Simulation summary

According to r2SCAN+rVV10, H₂Pb₂SOI₂ [Cm, no. 8] has a ρ of 6.064 g/cc, a mean NN distance of 1.950 Å, an a-axis length of 13.87 Å, a b of 4.233 Å, a unit cell dimension c of 8.128 Å and a β angle of the conventional unit cell of 124.5 °.
At the DFT (LDA) level, half-Heusler TiPtGe [F-43m] (at 6 GPa) shows a computed energy gap of 0.9 eV.
At the MACE-MPA-0 (machine-learned potential) level, Si₂O₃ (silicon sesquioxide) [P2₁/c, no. 14] shows a ΔEf of -2.2 eV atom⁻¹.
According to DFT-PBEsol, RbK2NaI4 [P2/m] has a static dielectric constant of 7.
At the DFT-PBEsol level, Al₄PNSb₂ [Amm2, no. 38] (remark: without LO-TO splitting) shows a top zone-centre optical mode of 536 cm^-1.
According to DFT (r2SCAN), Al₂CuIr [Fm3̄m, no. 225] has an electron-phonon coupling strength λ of 0.593 and a mean free path le of conduction electrons at 300 K of 9.787 nm.
According to MS-B86bl, Ca2YZn3 [P4/mmm] has a ΔEf of -0.2 eV atom⁻¹.
At the DFT-PBEsol level, YAlF6 [Fm-3m] (-3% biaxial strain in the (001) plane) (remark: without LO-TO splitting) shows a top zone-centre optical mode of 722 cm^-1.
When Y2O3 (cubic bixbyite, Ia-3) at ambient pressure is measured, the optical gap is 5.71 eV (powder, diffuse reflectance). At the DFT (r2SCAN) level, Y₂O₃ (yttrium oxide) [Pbcn, no. 60] (at 5 GPa) shows a computed direct gap Eg,dir of 4.937 eV.
According to DFT-PBEsol, In3Al2P5 [Imm2] has a static dielectric constant of 12.
At the DFT-PBEsol level, LuVSe4 [I41/a] shows a volume per atom of 23 Å^3/atom.
According to DFT (LDA), BeC₂ (beryllium acetylide) [P4₂/mnm, no. 136] has a softest optical mode frequency at q = 0 (negative if unstable) of -428.7 cm^-1.